ZnCo2O4 (space group Fd-3m), neutral Zn-on-Co antisite, 28-atom cell by WC → theoretical widest gap near the Fermi level 0.469 eV, theoretical gap between filled and empty levels 0.000 eV [lab value: ZnCo2O4 (Fd-3m): band gap 1.3 eV (film, x-ray photoemission and absorption with optical spectroscopy)]
Al2Ga2TeSeS2 (space group Cm, monoclinic) by PBE0 (remark: doubtful: it includes the strain energy of another functional's geometry) → energy of mixing from Ga4TeSeS2 and Al4TeSeS2 in the Cm structure -11.48 meV/atom
La5Ir2O12 (space group C2/m), neutral O vacancy (site 1 of 4), 38-atom cell, from the pure elements by MS1 (remark: doubtful: it includes the strain energy of another functional's geometry) → defect formation energy 3.31 eV
Sr3Pd7Al2 (space group C2/m, monoclinic), neutral antisite palladium on the aluminum sublattice, pure-element reservoirs, 36-atom supercell by MACE-MPA-0 (machine-learned potential) → defect formation energy 1.57 eV
(001)-oriented EuPtGe surface (space group P2_13, cubic), 9.7 Å thick by HSE06 (remark: doubtful: it includes the strain energy of another functional's geometry) → surface energy 1.13 J/m²
Rb2SrZn2S4 (space group C2/m, monoclinic) by GW (G0W0 from HSE06) → theoretical band gap 4.02 eV
(10-10)-oriented Pd2Sn surface (space group P-62m, hexagonal), 6.4 Å thick by PBEsol → density of states within about 0.2 eV of the Fermi level 0.314 states/eV per atom
Z-phase NbCrN by PBEsol → density of states within about 0.4 eV of the Fermi level 0.394 states/eV per atom
(100)-oriented Mg2LaSnGe surface (space group I4mm, tetragonal), 6.6 Å thick by PBEsol (remark: doubtful) → density of states within about 0.2 eV of the Fermi level 0.867 states/eV per atom
Au3In (space group Pm-3m, cubic), neutral nitrogen interstitial defect, 32-atom simulation cell by OFR2 → density of states within about 0.4 eV of the Fermi level 0.339 states/eV per atom
CdHgTe2 (space group Pnma), (100) surface, 11.6 Å film by TASK → ionization potential 5.35 eV
CaY2Se4 (space group P2/m, monoclinic), neutral native calcium interstitial, 28-atom simulation cell by r2SCAN → largest shift of a host atom 0.081 Å